Calculated properties

* MnPtAu2 in I4/mmm, no. 139: DFT-PBE max. atomic moment 4.01 μ_B, magnetisation μ_0M 0.78 T, Fermi-level spin polarization magnitude 0.0 %, magnetic energy difference ΔE = E_other − E_FM (lowest-energy other order) 46 meV per magnetic atom
* LuYAg2Se4 in Imma, no. 74: r²SCAN+rVV10 cell volume per atom 23.4 Å3/atom
* Nb5Fe9Be2Ga2 in P-6m2: DFT-r2SCAN net spin moment 0.27 Bohr magnetons per atom
* CaCl2O8 in C2/c, no. 15: a learned potential, which relaxed it where DFT didn't volume after relaxation with a machine-learning potential only 13.25 Å3/atom, formation energy after relaxation with a machine-learned potential only -0.699 eV/atom, energy above the hull after geometry optimization with a machine-learning force field alone 101 meV per atom
* LiZnPS4 in I-4: DD-RSH-CAM with spin-orbit coupling calculated smallest vertical gap relative to the band gap E_g, both from DD-RSH-CAM 0.50 eV
* MnFe2TcO6 in Pc, no. 7: r²SCAN+U max. atomic moment 4.02 μ_B, magnetisation μ_0M 0.00 T
* YPtSb in F-43m: DFT-HSE06 calculated E_g^dir 0.89 eV; vs observed: band gap = 0.16 eV (high-temperature resistivity)
* LiRhH in P4/mmm, no. 123: DFT-r2SCAN cell volume per atom 9.2 Å3/atom
* Ta2CP in P63/mmc, no. 194: DFT-r2SCAN formation energy from the elements -0.83 eV/atom
* NiSeCl in Pmmn: r²SCAN+rVV10 calculated density 5.00 g/cc, E_compound − E_competing phases 117 meV per atom, atomization energy per atom 3.60 eV/atom, density of states at the Fermi level 0.32 per eV per atom
* Ra2Fe2OSe2F2 in I4/mmm: DFT-r2SCAN cell volume per atom 20.2 Å3/atom
* TbRh2Ge2 in I4/mmm, no. 139: DFT-r2SCAN formation energy from the elements -0.97 eV/atom
* PmNiO3 in P21/m, no. 11: r²SCAN+U (remark: 4f moments left out) net spin moment 0.00 Bohr magnetons per atom
* Li2CaTiO4 in Pmn21, no. 31: r²SCAN+U cell volume per atom 11.8 Å3/atom
* H3B7O9 in R3, no. 146: DFT-PBE cell volume per atom 27.7 Å3/atom
* Ba4Cr3Ni5As8 in C2: DFT-r2SCAN calculated E_gap 0.00 eV
* Y2ScRhSe6 in P21/c, no. 14: DFT-r2SCAN cell volume per atom 22.8 Å3/atom
* ordered CuI0.75Br0.25 in P-43m, no. 215: HSE06+D3 cell volume per atom 25.4 Å3/atom
* Li3Ni2RhO6 in C2, no. 5: r²SCAN+U calculated density 5.31 g/cc, E_compound − E_competing phases 23 meV per atom, density of states at the Fermi level 0.24 per eV per atom
* calcium aluminum silicon nitride in Cc, no. 9: DFT-r2SCAN net spin moment 0.00 Bohr magnetons per atom
* α-aluminum trifluoride: DFT-PBE shear modulus G 59 GPa, E-modulus 116 GPa
* YNi3Fe4O12 in Im-3, no. 204: DFT-r2SCAN formation energy from the elements -1.64 eV/atom
* NaAlSi in Pnma, no. 62: LAK calculated E_g^dir 0.67 eV
* Ba5NiSn2 in Fmmm: DFT-r2SCAN calculated density 5.03 g/cc, atomization energy per atom 3.13 eV/atom